[LDA] 3R-MoS2 (R3m), +3% shear strain between [1-100] and [0001]: calculated Eg (direct) = 1.787 eV
[HSE06] orthorhombic indium monosulfide (Pnnm, #58), applied [010]–[001] shear of +3%: calculated Eg (direct) = 2.539 eV [lab value: unstrained InS (orthorhombic, Pnnm): smallest direct gap 2.58 eV (single crystal, 10 K, optical absorption)]
[HSE06+D3] triclinic C₂₈H₁₈N₆ (P1̄, #2): calculated Eg (direct) = 0.627 eV
[PBEsol] ZnSiP2 (Pna21): calculated Eg (direct) = 1.348 eV [lab value: ZnSiP2 (I-42d): smallest direct gap 3.03 eV (80 K, thermoreflection)]
[evGW0@r2SCAN] monoclinic HfAl₂F₈ (C2/m, #12), keeping the HfGa₂F₈ lattice: calculated Eg (direct) = 6.777 eV
[BLYP] Mg2Ni3O8 (C2/m): calculated Eg (direct) = 0.911 eV
[rev-vdW-DF2] monoclinic C₄Br₂F₆Te (C2/c, #15), under 3 GPa pressure: calculated Eg (direct) = 2.342 eV
[HSE06] monoclinic indium niobate (P2/c, #13), +1% uniaxial deformation along [010]: calculated Eg (direct) = 4.911 eV, median photon energy of the optical transitions = 8.835 eV
[r2SCAN+D3(BJ)] triclinic C₆H₁₁NO₅ (P1, #1), +1% uniaxial deformation along [010]: calculated Eg (direct) = 5.484 eV
[LDA] cubic Ca₂ScNbO₆ (Fm3̄m, #225), keeping the Sr₂ScNbO₆ lattice: calculated Eg (direct) = 2.734 eV
[HISS] trigonal Al₃Cu₃SeS₅ (P31m, #157): calculated Eg (direct) = 2.893 eV, directional harmonic mean hole mass ⟨1/mh*⟩⁻¹ = 0.977 m_e
[DSH] Sn3SbO4F3 (R3), on the lattice of Sn3AsO4F3: calculated Eg (direct) = 4.963 eV
[PBE0] γ-copper(I) iodide: calculated Eg (direct) = 2.736 eV [lab value: band gap 2.95 eV (sphalerite, 298 K, direct)]
[HSE06] orthorhombic MgLaScO₄ (Aem2, #39): calculated Eg (direct) = 5.128 eV
[optB88-vdW] triclinic CsB₃S₅ (P1, #1), -1.5% uniaxial deformation along [100]: calculated Eg (direct) = 2.503 eV
[DD-r2SCANH] triclinic C₁₀H₁₂N₂S₄ (P1̄, #2): calculated Eg (direct) = 5.219 eV
[BEEF-vdW] Li6AsBi (P-6m2): calculated Eg (direct) = 1.071 eV
[WC] chalcopyrite cadmium silicon arsenide: calculated Eg (direct) = 0.504 eV [lab value: band gap 1.6 eV (chalcopyrite, 298 K)]
[HSE06] pyrochlore scandium pyrogermanate, keeping the Sc₂Ti₂O₇ lattice: calculated Eg (direct) = 5.336 eV
[HSE06] cubic antiperovskite Ca₃GeO: calculated Eg (direct) = 0.528 eV, median photon energy of the optical transitions = 3.173 eV [lab value: Ca3GeO (Imma): optical gap 0.8 eV (from a Tauc plot for a direct gap, at room temperature, by diffuse reflectance, on a pressed powder)]
[GW (G₀W₀@PBE)] trigonal Al₄Se₃S (P3m1, #156): calculated Eg (direct) = 3.332 eV
[HISS] Ca2Ge4Se3S3 (P2/m): calculated Eg (direct) = 1.412 eV, directional harmonic mean hole mass ⟨1/mh*⟩⁻¹ = 0.231 m_e
[HSE06+D3] C3H12AlN (R3m), +2.4% biaxial strain in the (11-20) plane: calculated Eg (direct) = 6.757 eV, directional harmonic mean hole mass ⟨1/mh*⟩⁻¹ = 3.421 m_e, strain energy = 0.061 meV/atom, average in-plane normal stress (+ tensile, − compressive) = 0.221 GPa
[HSE06] trigonal HfPtS₃Te (P3m1, #156), keeping the HfSnS₃Te lattice: calculated Eg (direct) = 1.720 eV